Crystal & Space group & Case & Functional & Remark & Result & observed \\
\hline
intermetallic Gd5Ga3 & I4/mcm, tetragonal & - & r2SCAN meta-GGA & - & enthalpy of formation -0.54 eV atom⁻¹ & - \\
potassium copper fluoride KCuF5 & P4/nmm, tetragonal & - & r2SCAN meta-GGA & - & magnetic moment per atom 0.00 μB per atom & - \\
rubidium lanthanum sulfide RbLaS2 & R-3m, rhombohedral & - & HSE06 hybrid DFT & - & theoretical minimum direct energy gap 3.74 eV & - \\
HfTi2N3Br3 & Pmmn, orthorhombic & gap: HSE06, wavelength: 589, thickness: 500 & r²SCAN+D3 with independent particles and HSE06's gap, where absorption reaches 1 per μm & - & optical absorption edge taken at α = 1 μm⁻¹ 1.52 eV & - \\
intermetallic Lu6Ni2Pd & Immm, orthorhombic & - & r2SCAN meta-GGA & - & density ρ 10.71 g/cm^3; E_hull (compound itself excluded from the hull) 12 meV/atom; atomisation energy per atom 4.79 eV atom⁻¹; electronic density of states at the Fermi level N(EF) 0.84 per eV per atom & - \\
scandium iridium silicide ScIr2Si2 & P4/nmm, tetragonal & - & r2SCAN meta-GGA & - & mean atomic volume 15.8 A^3/atom & - \\
V3Re3Si2B & P-62m & - & r2SCAN meta-GGA & - & modulus of elasticity in shear 150 GPa; E-modulus 381 GPa & - \\
chalcopyrite LiInSe2 & I-42d, tetragonal & - & DFT (PBE) & - & mean atomic volume 27.1 A^3/atom & - \\
rubidium tantalum fluoride Rb2TaF6 & I4/mmm, tetragonal & - & r²SCAN+rVV10 & the magnetic order is undecided & highest magnetic moment on any atom 0.38 Bohr magnetons; magnetic polarization J 0.00 T; energy of the lowest non-ferromagnetic order relative to the ferromagnetic state -1 meV per magnetic atom & - \\
iron chromium oxide Fe2CrO4 & Imma, orthorhombic & - & r2SCAN meta-GGA & - & enthalpy of formation -1.88 eV atom⁻¹ & - \\
AlMo(BO3)2 & R-3, rhombohedral & - & r²SCAN+U & - & mean atomic volume 9.0 A^3/atom & - \\
La2SCl2 & P-3m1, trigonal & - & DFT (PBE) & - & mean atomic volume 30.7 A^3/atom & - \\
barium zinc sulfide Ba3ZnS4 & I-43m, cubic & - & r2SCAN meta-GGA & - & density ρ 4.71 g/cm^3; E_hull (compound itself excluded from the hull) 165 meV/atom; atomisation energy per atom 4.34 eV atom⁻¹ & - \\
GeCl4 & P21/c & - & r²SCAN+D4 & - & mean atomic volume 29.3 A^3/atom & volume = 29.76 Å³/atom (193 K, diffraction) \\
gadolinium gallium molybdenum oxide GdGaMoO6 & P2_1, monoclinic & - & r2SCAN meta-GGA & - & density ρ 6.37 g/cm^3; atomisation energy per atom 5.86 eV atom⁻¹ & - \\
LiFeH2 & R-3m & - & r2SCAN meta-GGA & - & density ρ 3.53 g/cm^3; atomisation energy per atom 2.50 eV atom⁻¹; electronic density of states at the Fermi level N(EF) 0.02 per eV per atom & - \\
nickel manganese chloride Ni2MnCl6 & P-31m, trigonal & - & r²SCAN+U & - & density ρ 3.19 g/cm^3; E_hull (compound itself excluded from the hull) 8 meV/atom & - \\
calcium manganese tantalum oxide Ca2MnTaO6 & P2_1/m, monoclinic & - & PBEsol+DMFT at 600 K & - & share of the density of states projected onto magnetic ions at the poorer gap edge in dynamical mean-field theory (0 if there is no gap or a wide band sets it) 61 %; site-averaged persistent magnetic moment μ_Mn in DMFT 3.9 Bohr magnetons & - \\
Rb2NaHoF6 & I4/m & - & HSE06 hybrid DFT & 4f levels left out & theoretical Eg 9.02 eV & - \\
manganese nickel silicide Mn2NiSi6 & Cmmm, orthorhombic & NM calculation & r2SCAN meta-GGA & - & theoretical Eg 0.00 eV & - \\
intermetallic Mn2RhGa & Pmmn, orthorhombic & - & r2SCAN meta-GGA & - & mean atomic volume 14.2 A^3/atom & - \\
lithium indium bromide LiInBr2 & I4/mcm, tetragonal & - & HSE06 hybrid DFT & - & theoretical Eg 1.21 eV & - \\
palladium iridium antimonide Pd2IrSb & Fm-3m, cubic & - & r2SCAN meta-GGA & - & mean atomic volume 16.2 A^3/atom & - \\
intermetallic Pd3Bi & Pm-3m, cubic & - & r2SCAN meta-GGA & - & density ρ 12.70 g/cm^3; E_hull (compound itself excluded from the hull) 32 meV/atom; atomisation energy per atom 3.85 eV atom⁻¹; electronic density of states at the Fermi level N(EF) 0.98 per eV per atom & - \\
intermetallic Mg3Ru8Sn5 & Pm-3m, cubic & - & r2SCAN meta-GGA & - & density ρ 9.72 g/cm^3; atomisation energy per atom 4.63 eV atom⁻¹; electronic density of states at the Fermi level N(EF) 0.832 per eV per atom & - \\
β-MoB2 & - & - & DFT (PBE) & - & modulus of elasticity in shear 224.8 GPa; E-modulus 540 GPa & MoB2 (phase not stated): Young's modulus = 569 GPa \\
Y2Ru2BeB3 & P21 & - & r2SCAN meta-GGA & - & magnetic moment per atom 0.00 μB per atom & - \\
Cu3PSe3S & Pmn2_1, orthorhombic & - & r²SCAN+D3 & - & mean atomic volume 19.1 A^3/atom & - \\
cesium copper chloride CsCuCl2 & I-42d, tetragonal & - & DFT (PBE) & - & enthalpy of formation -1.21 eV atom⁻¹ & - \\
rubidium silver antimonide Rb2AgSb & Cmcm, orthorhombic & - & r2SCAN meta-GGA & - & density ρ 4.37 g/cm^3; E_hull (compound itself excluded from the hull) -37 meV/atom; atomisation energy per atom 2.21 eV atom⁻¹ & - \\
intermetallic LaPt4Cd & F-43m, cubic & compare: mixture & LDA against the same mixture & - & LDA energy relative to the mixture of competing phases -57 meV/atom & - \\
lithium iodide LiI & Fm-3m, cubic & - & DFT (PBE) & - & magnetic moment per atom 0.00 μB per atom & - \\